DFT results

DFT-PBE predicts that the point defect V$_{\mathrm{Te}}^{×}$ in alpha-germanium(II) telluride in #160 (32-atom host supercell, Te-rich regime) has a formation energy of 2.29 eV.
DFT-PBEsol gives the (11-20) surface of Al2PSb in R3m (4.1 Å film) an ionization energy of 5.57 eV.
r²SCANh predicts that the point defect Se$_{\mathrm{Cl}}$ in ordered KCl$_{0.5}$Br$_{0.5}$ in #166 (with 25% selenium) has a computed widest band gap in the vicinity of the Fermi level of 3.464 eV, a computed occupied-unoccupied gap of 1.400 eV, a total spin moment per cell of 1 Bohr magnetons and a largest local magnetic moment (spin contribution) of 0.516 Bohr magnetons.
DFT-PBE gives the point defect V$_{\mathrm{Cd}}^{×}$ (next to 1 S and 3 Te) in Cd$_{3}$S$_{2}$Te in #156 (biaxial ε$_{∥}$ = -3%, (0001) plane in the ordered lattice's basis, cell size 24 atoms) (remark: doubtful) a total spin moment per cell of 0.201 Bohr magnetons and a largest local magnetic moment (spin contribution) of 0.059 Bohr magnetons.
WC predicts that Ge$_{5}$PbSi$_{3}$Sn in #8 (remark: doubtful: it includes the strain energy of another functional's geometry) has a formation energy per atom of 0.12 eV/atom.
DFT-r2SCAN predicts that the point defect Ge$_{\mathrm{Si}}$ (next to 4 Si) in ordered Sn$_{0.25}$Si$_{0.75}$ in #164 (sublattice concentration 1/24) has an energy of substitution of -0.05 eV.
PBE0 gives the point defect Na$_{\mathrm{Sr}}$ in AsInSr in #156 (with 16.7% sodium) (remark: doubtful: the step to a band edge, which was taken from another method's bands, may not hold here) a computed occupied-unoccupied gap of 0.000 eV.
DFT-r2SCAN predicts that a vanadium-on-Mo substitution (next to 3 S and 3 Se) in Mo$_{2}$SSe$_{2}$Te in #156 (with 25% vanadium) (remark: doubtful: the moment doesn't fit the electron count, so bands are partly filled on this k-mesh) has a total spin moment per cell of 0.887 Bohr magnetons and a largest local magnetic moment (spin contribution) of 1.020 Bohr magnetons.
PET-OMAD-S (machine-learned potential) predicts that titanium disulphide in #164 (remark: doubtful: it includes the strain energy of another functional's geometry) has a formation energy per atom of -1.37 eV/atom. Experimentally, TiS2 (P-3m1) has a formation enthalpy of -97.3 kcal/mol, or -1.41 eV/atom (α, 298 K).
DFT-PBE predicts that the point defect V$_{\mathrm{Ni}}^{×}$ in Al$_{3}$Ni$_{2}$Ti in #164 (supercell of 24 atoms) has a density of electronic states g(E) within roughly 0.4 eV on either side of the Fermi level of 0.755 states/eV per atom.
RPBE+D3 gives CdMg3O4 in Amm2 a harmonic mean of the directional hole effective masses of 1.343 mₑ.
DFT-PBE gives the point defect V$_{\mathrm{Pb}}^{×}$ (next to 3 S and 3 Se) in Pb$_{3}$S$_{2}$Se in #164 (24 atoms per supercell, pure elements as reference) a formation energy of 2.33 eV.
r²SCAN+rVV10 gives ordered Si$_{0.5}$Sn$_{0.5}$ in #187 a highest zone-center phonon frequency of the computed cell of 446.5 1/cm.
PET-OMat-S (machine-learned potential) gives the (11-20) surface of MgPb in R-3m (7.1 Å film) a specific surface energy of 0.37 J/m^2.
DFT-PBE predicts that LiPt in #187 has a volume of 13.9 Å³ per atom. In the lab, it shows a volume of 13.62 Å³/atom (diffraction).
WC gives N$_{5}$Re$_{18}$Se in #146 (large pair separation) a density of electronic states g(E) within roughly 0.4 eV on either side of the Fermi level of 0.433 states/eV per atom.